Simulation summary

Crystal, Space group, System, experimental value, Theory, Result
moissanite-6H (carborundum), -, "N_{C} center (site 2 of 3), 5.56% N doping", -, DFT (r2SCAN), lattice parameter a 3.072 Å; lattice parameter c 15.06 Å; mean dopant–neighbour distance over the 4 closest atoms 1.900 Å; lattice volume change on a per-atom basis -0.656 %
ordered Al0.75In0.25P, "P-43m, No. 215", -, -, DFT (PBEsol), lattice parameter a 5.569 Å
ordered Ga0.6Al0.4P, "Cm, No. 8", "Ge_{P} center (site 4 of 5), 1 of 15 replaced", -, DFT (PBE), lattice parameter a 6.768 Å; cell length b 3.910 Å; lattice parameter c 16.10 Å; mean dopant–neighbour distance over the 4 closest atoms 2.445 Å; lattice volume change on a per-atom basis 1.093 %
ordered Ga0.75Al0.25As0.5Sb0.5, "P3m1, No. 156", -, -, DFT (LDA), lattice parameter a 4.123 Å; lattice parameter c 13.58 Å
tricopper germanide, "P-6m2, No. 187", "As_{Ge} center, 1 of 9 replaced", -, DFT (PBEsol), lattice parameter a 2.697 Å; lattice parameter c 8.192 Å; mean dopant–neighbour distance over the 12 closest atoms 2.668 Å; lattice volume change on a per-atom basis 0.427 %
Mn3CuAs2 (manganese copper arsenide), "P4mm, No. 99", -, -, DFT (PBEsol), lattice parameter a 3.659 Å; lattice parameter c 5.950 Å
Cd4Zn2SSe5, "P3m1, No. 156", "Au_{Zn} center (site 2 of 2), 1 of 6 replaced", -, DFT (r2SCAN), lattice parameter a 4.187 Å; lattice parameter c 20.83 Å; mean dopant–neighbour distance over the 4 closest atoms 2.609 Å; lattice volume change on a per-atom basis 0.491 %
ordered KTa0.5Nb0.5O3, "Pm, No. 6", -, -, DFT (PBEsol), lattice parameter a 4.006 Å; cell length b 3.980 Å; lattice parameter c 7.994 Å; lattice angle β of the conventional cell 90.05 degrees
ZnSiSb2, "R3m, No. 160", -, -, DFT (PBEsol), lattice parameter a 4.269 Å; lattice parameter c 20.73 Å; crystallographic density Dx 5.133 g/cm^3; ⟨dNN⟩ 2.575 Å; min. internuclear distance 2.543 Å
CSi3, "R3m, No. 160", "As_{C} center, 1 of 7 replaced", -, DFT (PBEsol), lattice parameter a 3.455 Å; lattice parameter c 17.74 Å; mean dopant–neighbour distance over the 4 closest atoms 2.430 Å; lattice volume change on a per-atom basis 7.842 %
IrO2, P42/mnm, -, "a = 4.49, c = 3.14 Å (rutile)", DFT (PBEsol), lattice parameter a 4.479 Å; lattice parameter c 3.156 Å
ordered Mg0.75Zn0.25O, "Cm, No. 8", "Al_{Mg} center (site 1 of 3), 16.7% Al doping, -1.5% biaxial strain in the (11-20) plane", -, DFT (PBEsol), lattice parameter a 5.602 Å; cell length b 3.326 Å; lattice parameter c 10.03 Å; mean dopant–neighbour distance over the 4 closest atoms 1.827 Å; lattice volume change on a per-atom basis -0.174 %
Sn4S7Se, R3m, "Ga substituting for Sn (next to 6 S), 1 in 8", -, DFT (PBE), lattice parameter a 7.550 Å; lattice parameter c 17.70 Å; mean dopant–neighbour distance over the 6 closest atoms 2.510 Å; lattice volume change on a per-atom basis -2.094 %
MoSTe, -, sheet, -, DFT (PBE), lattice parameter a 3.365 Å; thickness t measured between outermost atomic centres 3.377 Å
ordered Hf0.75Zr0.25O2, "P-4m2, No. 115", -, -, DFT (r2SCAN), lattice parameter a 3.571 Å; lattice parameter c 10.37 Å
RuNi2AgAl4 intermetallic, "P4/mmm, No. 123", -, -, DFT (LDA), lattice parameter a 4.138 Å; lattice parameter c 5.954 Å
ordered Cd0.25Hg0.5Zn0.25Te, "I-4, No. 82", "Ga_{Cd} center, 1 of 4 replaced", -, DFT (PBEsol), lattice parameter a 6.402 Å; lattice parameter c 12.73 Å; mean dopant–neighbour distance over the 4 closest atoms 2.714 Å; lattice volume change on a per-atom basis -0.037 %
RuAl, P4/mmm, "Au substituting for Ru, under +3% of biaxial strain in the (001) plane, 1 in 16", -, DFT (PBEsol), lattice parameter a 3.065 Å; lattice parameter c 2.917 Å; mean dopant–neighbour distance over the 14 closest atoms 2.823 Å; lattice volume change on a per-atom basis 0.671 %
Ti2PbC MAX phase, -, "Mg_{Ti} center, 1 of 16 replaced", -, DFT (PBEsol), lattice parameter a 3.194 Å; lattice parameter c 13.89 Å; mean dopant–neighbour distance over the 3 closest atoms 2.233 Å; lattice volume change on a per-atom basis 0.838 %
Sr4PdPb intermetallic, "Pmn2_1, No. 31", -, -, DFT (PBE), lattice parameter a 5.344 Å; cell length b 8.324 Å; lattice parameter c 10.06 Å; crystallographic density Dx 4.931 g/cm^3; ⟨dNN⟩ 3.250 Å; min. internuclear distance 3.110 Å
ordered Zr0.5Ti0.5H, "Pm, No. 6", -, -, DFT (PBE), lattice parameter a 5.722 Å; cell length b 3.124 Å; lattice parameter c 7.819 Å; crystallographic density Dx 5.049 g/cm^3; ⟨dNN⟩ 1.924 Å; lattice angle β of the conventional cell 95.14 degrees
LiGeTaO5, "C2/c, No. 15", -, "a = 7.589, b = 8.13, c = 7.509 Å (diffraction structure determination, on the paper's own axes)", DFT (PBEsol), lattice parameter a 7.607 Å; cell length b 8.122 Å; lattice parameter c 7.505 Å
GaAl2Sb3 (gallium aluminum antimonide), "P3m1, No. 156", -, -, DFT (PBE), lattice parameter a 4.404 Å; lattice parameter c 10.78 Å
Hf2ZrS4Te2, -, sheet, -, DFT (r2SCAN), lattice parameter a 6.539 Å; cell length b 11.31 Å; thickness t measured between outermost atomic centres 3.731 Å
Sc3InAlN5, I4mm, -, -, DFT (LDA), lattice parameter a 3.119 Å; lattice parameter c 22.02 Å; crystallographic density Dx 5.374 g/cm^3; ⟨dNN⟩ 2.112 Å; min. internuclear distance 2.007 Å
bcc vanadium metal, -, -, "a = 3.04 Å (bcc, 298 K), density 6.1 g/cm³ (293 K)", DFT (PBE), lattice parameter a 2.997 Å; crystallographic density Dx 6.282 g/cm^3; ⟨dNN⟩ 2.596 Å; mean V–neighbor distance (8 nearest neighbors) 2.596 Å
NaSnN (sodium tin nitride), "P6_3mc, No. 186", "Sb_{Sn} center, 12.5% Sb doping", -, DFT (r2SCAN), lattice parameter a 3.333 Å; mean dopant–neighbour distance over the 3 closest atoms 2.154 Å; lattice volume change on a per-atom basis 0.168 %
ordered In0.5Al0.5As0.5P0.5, "Pmm2, No. 25", -, -, DFT (PBEsol), lattice parameter a 4.067 Å; cell length b 4.094 Å; lattice parameter c 5.770 Å
Ta2NbC3 (tantalum niobium carbide), "C2/m, No. 12", -, -, DFT (PBEsol), lattice parameter a 13.69 Å; cell length b 3.142 Å; lattice parameter c 6.286 Å; crystallographic density Dx 12.39 g/cm^3; ⟨dNN⟩ 2.211 Å; lattice angle β of the conventional cell 103.3 degrees
elemental lead, -, "slab model of the (001) surface, slab thickness of about 7 Å", -, DFT (PBEsol), lattice parameter a 3.488 Å; ⟨dNN⟩ 3.454 Å; thickness t measured between outermost atomic centres 4.836 Å
Ta4AlC3 MAX phase, -, "Hg_{Al} center, 25% Hg doping", -, DFT (r2SCAN), lattice parameter a 3.131 Å; lattice parameter c 24.30 Å; mean dopant–neighbour distance over the 12 closest atoms 3.079 Å; lattice volume change on a per-atom basis 0.993 %
AgCrSeTe, "Cm, No. 8", -, -, DFT (LDA), lattice parameter a 6.535 Å; cell length b 3.773 Å; lattice parameter c 7.347 Å; crystallographic density Dx 7.035 g/cm^3; ⟨dNN⟩ 2.590 Å; mean Se–neighbor distance (6 nearest neighbors) 2.616 Å